Simulation summary

Ag8Fe (I4/mmm) | SevenNet-l3i5 (machine-learned potential) (remark: not the ground state) | volume per atom 17.5 Å³ per atom
rhombohedral Cu₃AuMg₂ (R-3m) | GGA-PBEsol | heat of formation -0.24 eV per atom
hexagonal Cu₆MnMo (P-6m2) | r²SCAN (remark: not the ground state) | net magnetic moment μ 0.54 μB/atom
tetragonal ordered Si₀.₅Sn₀.₅ (I-4), -1.6% biaxial strain in the (001) plane | BEEF-vdW | volume per atom 27.3 Å³ per atom
CsKZnPb (Ama2) | HSE06 | heat of formation -0.15 eV per atom
monoclinic Ti₈Si₂C₃N (Cm), +4.5% shear strain between [001] and [010] | HSEsol | electronic DOS in a window of about ±0.4 eV centered on the Fermi energy 0.313 states/eV per atom | strain energy 12.95 meV per atom | τ_shear 7.606 GPa
tetragonal ZnTl₂F₄ (I4/mmm) | LDA | average electron effective mass 0.47 m_0
antifluorite magnesium stannide (Fm-3m) | r²SCAN | volume per atom 25.6 Å³ per atom; vs measured: volume 25.80 Å³/atom (diffraction)
Pb2BiTaO6 (C2/m) | HSE06@PBE | calculated lowest direct bandgap 3.235 eV
tetragonal AlFe₂RuC (P4/mmm), spins parallel | LDA | net magnetic moment μ 0.27 μB/atom
triclinic C₁₆H₈N₂ (P-1), at 1 GPa | HSE06+D3 | calculated lowest direct bandgap 2.133 eV | reciprocal of the direction-averaged inverse hole effective mass 2.497 m_0
trigonal TiTa₂Sr₃O₉ (P-3m1) | PBEsol+D3(BJ)-ATM | volume per atom 12.4 Å³ per atom